Computed values

r2SCAN + SOC predicts that electrons in ruarsite (RuAsS) [P21/c] (remark: The undoped crystal's own electrons and holes change the coefficient by 10 μV/K or more up to 10¹⁹ per cm³ at 900 K, and the second set's often at heavier doping and lower temperature too. Those values hang on the gap, and on giving electrons and holes the same relaxation time. r2SCAN usually makes a gap too narrow. HSE06 gives these bands a gap of 1.51 eV) has a Seebeck coefficient at 300 K (doping 1e+18 per cm³) of -569 μV/K, a Seebeck coefficient at 300 K (doping 1e+19 per cm³) of -372 μV/K, a Seebeck coefficient at 300 K (doping 1e+20 per cm³) of -187 μV/K and a Seebeck coefficient at 300 K (doping 1e+21 per cm³) of -83 μV/K.

HSE06 + SOC predicts that free carriers (electrons) in AsOF3 [P1, No. 1] has a Seebeck coefficient at 600 K (doping 1e+18 per cm³) of -546 μV/K, a Seebeck coefficient at 600 K (doping 1e+19 per cm³) of -349 μV/K, a Seebeck coefficient at 600 K (doping 1e+20 per cm³) of -166 μV/K and a Seebeck coefficient at 600 K (doping 1e+21 per cm³) of -51 μV/K.

r2SCAN predicts that ilmenite CdTiO3 [R-3, No. 148] has a calculated least direct gap of 3.60 eV. In the lab, CdTiO3 (R-3) shows a band gap of 3.98 eV (film, 125.07 nm, UV-Vis transmission).

r2SCAN+U gives FeIn2AlO6 [R3, No. 146] a mean phonon frequency (Fe) of 251 cm-1, a mean phonon frequency (In) of 174 cm-1, a mean phonon frequency (Al) of 389 cm-1 and a mean phonon frequency (O) of 454 cm-1.

r2SCAN gives MnV2Se4 [C2/m] (at 300 K) a cubic forces at classical thermal displacements percent of harmonic of 18, a four phonon percent of heat carrying phonons scattering of 6 and a tunnelling percent of conductivity of 3.

r2SCAN predicts that NaUO2(BO3) [Pbcm, No. 57] has a volume of 13.3 Å³ per atom. Experiment gives it a volume of 13.28 Å³/atom (diffraction).

r2SCAN and HSE06 gives gamma-CuMoO4 a static permittivity of 11.5.

r2SCAN+rVV10 predicts that YVSe4 [P-1, No. 2] has a vibrational free energy (50 K) of 29 meV/atom, a vibrational free energy (100 K) of 24 meV/atom, a vibrational free energy (200 K) of 0.0 meV/atom, a vibrational free energy (298 K) of -33 meV/atom, a vibrational free energy (600 K) of -180 meV/atom and a vibrational free energy (1000 K) of -434 meV/atom.

r2SCAN predicts that CaPdIn [Pnma, No. 62] has a percent change of axes for 1 percent of volume (a) of 0.46, a percent change of axes for 1 percent of volume (b) of 0.32 and a percent change of axes for 1 percent of volume (c) of 0.22.

r2SCAN + SOC gives Ga2GeTe [I-42d] (remark: The undoped crystal's own electrons and holes change the coefficient by 10 μV/K or more up to 10¹⁸ per cm³ at 900 K, and the second set's often at heavier doping and lower temperature too. Those values hang on the gap, and on giving electrons and holes the same relaxation time. r2SCAN usually makes a gap too narrow. HSE06 gives these bands a gap of 1.00 eV) a undoped carriers of each sign (600 K) of 1.7e+16 per cm³ and a undoped carriers of each sign (900 K) of 4.2e+17 per cm³.

r2SCAN gives Sr2AgAuO4 [C2/m] (at 600 K) a lattice thermal conductivity within one 100 nm grain (a) of 3.0 W/(m K), a lattice thermal conductivity within one 100 nm grain (b) of 2.0 W/(m K) and a lattice thermal conductivity within one 100 nm grain (c) of 1.9 W/(m K).

r2SCAN gives CaCuMg30O32 [P4/mmm, No. 123] an isochoric specific heat at 298 K of 0.882 J/(g K).

r2SCAN + SOC gives free carriers (electrons) in SrMg2FeH8 [P-3m1, No. 164] a Seebeck coefficient at 300 K (doping 1e+18 per cm³) of -563 μV/K, a Seebeck coefficient at 300 K (doping 1e+19 per cm³) of -365 μV/K, a Seebeck coefficient at 300 K (doping 1e+20 per cm³) of -179 μV/K and a Seebeck coefficient at 300 K (doping 1e+21 per cm³) of -52 μV/K.

r2SCAN predicts that Nd4FeOS6 [P63mc] (remark: has imaginary modes; without LO-TO splitting) has a top optical phonon of 420 cm⁻¹.

r2SCAN and r2SCAN+rVV10 predicts that InSnO2F [P4mm, No. 99] has a highest polar longitudinal frequency of 646 cm-1.

r2SCAN+U gives Co3(C2O4)(SeO3)2 [C2/m] a highest phonon frequency of 1683 cm-1, a highest longitudinal phonon frequency at gamma of 1683 cm-1, a mean phonon frequency of 457 cm-1, a Debye temperature of the mean phonon frequency of 876 K, a widest phonon gap of 430 cm-1 and a zero point energy of 85.0 meV/atom.